Ru3Co (space group P-6m2), -1% biaxial strain in the (0001) plane | PBEsol (remark: doubtful) | near-Fermi-level density of states (DOS, window half-width ≈ 0.2 eV) 1.178 states/eV per atom | mean Fermi speed 3.695 10⁵ m/s | strain energy 2.509 meV per atom | average in-plane stress (σxx + σyy)/2 (tensile > 0) -6.167 GPa
inverse perovskite Ca3SnO, +0.75% [001] uniaxial strain | CHGNet 0.3.0+D3(BJ) (machine-learned potential) (remark: without LO-TO splitting) | highest phonon wavenumber at q = 0 (without LO–TO splitting) 184 cm^-1
ordered WS0.75SeTe0.25 (space group #156) | r2SCAN+D3(BJ) | average volume per atom 20 Å³/atom
ordered Ba0.5Sr0.5VO3 (space group #123) | WC | N(EF) 0.348 states/eV per atom
Sc2FeAlO6 (space group #12) | PBEsol | ΔHf -2.5 eV/atom
cubic CaVO3 (space group Pm-3m), at 6 GPa | LDA (remark: doubtful) | net magnetization 0.0 μB per atom
PbAl2HfO6 (space group #44) | PBE | density 8.209 g cm⁻³ | avg. NN distance rNN 1.980 Å | lattice constant a 5.449 Å | lattice parameter b 7.524 Å | unit-cell edge length c 5.286 Å | Pb-site bond length averaged over the 12 nearest neighbours 2.720 Å
LuSeF (space group #166), at the lattice parameters of LuSF | r²SCAN | calculated lowest direct bandgap 3.071 eV
BaFe2ZrO6 (space group #123) | PBEsol | near-Fermi-level density of states (DOS, window half-width ≈ 0.2 eV) 0.529 states/eV per atom | near-EF spin polarization -63.35 % | largest atomic spin magnetic moment 2.301 Bohr magnetons
SrB6 (strontium hexaboride) (space group #221) | vdW-DF-C09 (remark: without LO-TO splitting) | highest phonon wavenumber at q = 0 (without LO–TO splitting) 1286 cm^-1
Ce2GaSb4As (space group I4mm), -2.4% biaxial strain in the (001) plane | PBEsol | average volume per atom 23 Å³/atom
Janus SnSSe | rSCAN | calculated band gap 1.0 eV; vs measured: SnSSe (alloy, P-3m1): band gap = 1.59 eV (nanostructure, diffuse reflectance)
TiTe2 (titanium ditelluride) (space group #227) | LDA | near-Fermi-level density of states (DOS, window half-width ≈ 0.4 eV) 0.518 states/eV per atom
ordered CuAl0.25Ga0.75O2 (space group #164), (0001) plane strained biaxially by +1.2% | PET-OMAD-S (machine-learned potential) | average volume per atom 11 Å³/atom
wurtzite indium nitride (space group #186) | LDA | frequency of the lowest Γ-point optical mode (negative values denote imaginary frequencies) 84.73 cm^-1
CsCl-type AuCd | PBE | average volume per atom 19 Å³/atom; vs measured: volume = 18.30 Å³/atom (diffraction)
ordered In0.75Ga0.25Te0.25Se0.75 (space group #156) | PBE+D3(BJ) | ΔHf -0.4 eV/atom
Ca2MnCoO6 (space group P4/mmm) | PET-OMat-S (machine-learned potential) | average volume per atom 11 Å³/atom
ordered In0.75Al0.25P (space group #38), -2% [010] uniaxial strain | HSE06@PBE | calculated lowest direct bandgap 1.667 eV; vs measured: In0.75Al0.25P (alloy, P63mc): band gap = 2.05 eV (nanostructure, 300 K, cathodoluminescence)
ZrTi2VSi4 (space group #25) | PBEsol | ΔHf -0.5 eV/atom
Ga3PAs2 (space group #156), (0001) plane strained biaxially by +0.75% | SevenNet-0 (machine-learned potential) | average volume per atom 23 Å³/atom
Sr2FeO3Cl (space group #129), +1.5% [110] uniaxial strain | PBEsol | average volume per atom 15 Å³/atom; vs measured: unstrained Sr2FeO3Cl (P4/nmm): volume = 15.72 Å³/atom (diffraction)
HfS2 (hafnium disulfide) (space group #186) | LDA (remark: doubtful: it includes the strain energy of another functional's geometry) | ΔHf -1.7 eV/atom
CoPtPdNi (space group #47) | LDA (remark: doubtful: it includes the strain energy of another functional's geometry) | ΔHf 0.1 eV/atom